| crystal | symmetry | functional | remark | mean atomic volume [Å^3/atom] | experimental value |
|---|---|---|---|---|---|
| wurtzite beryllium selenide | - | PET-OMat-S (machine-learned potential) | - | 17 | - |
| TiPtZn | Cmcm | DFT (PBEsol) | - | 15 | - |
| TiV$_{4}$W | F$\bar{4}$3m | HSE03 | - | 14 | - |
| Sc$_{4}$S | R$\bar{3}$m | MACE-MPA-0 (machine-learned potential) | - | 23 | - |
| Ga (gallium) | Cmcm | PET-OMat-S (machine-learned potential) | doubtful: it relaxed to a cell whose proportions differ from the given one's by over 8% | 19 | volume 18.68 Å³/atom (257 K, diffraction) |
| ZnCu$_{2}$GeTeSe$_{3}$ | Cm | DFT (PBEsol) | - | 23 | - |
| K$_{5}$H$_{4}$F | Immm | DFT (r2SCAN) | - | 22 | - |
| TaMoIr2 | Cmmm | DFT (PBEsol) | - | 15 | - |